Calculated properties

When BaSrZr2O6 [Cmcm] (+0.8% biaxial strain in the (001) plane) is calculated with rigid-ion Morse (force field), the energy difference ΔE with respect to the unstrained lattice is 2.135 meV/atom and the mean biaxial stress (tension positive) is 2.941 GPa.

We ran GLLB-SC on Ba1 O6 Sb2 [#162] (remark: doubtful) and found that its hole conductivity effective mass (directional harmonic mean) is 2.398 m_e.

We ran PBEsol on Cu1 Si4 Zn1 Zr2 [#115] and found that its cell volume per atom is 15.3 A^3/atom.

We ran PBEsol on pyrophanite (MnTiO3) (-1% uniaxial strain parallel to [0001]) and found that its hole conductivity effective mass (directional harmonic mean) is 2.341 m_e, its maximum local spin moment is 4.135 Bohr magnetons, its energy difference ΔE with respect to the unstrained lattice is 0.653 meV/atom and its axial stress under uniaxial loading (tensile positive) is -1.836 GPa. As measured, unstrained MnTiO3 (R-3) has an ordered moment of 4.529 μB (for Mn, 5 K, neutron powder diffraction).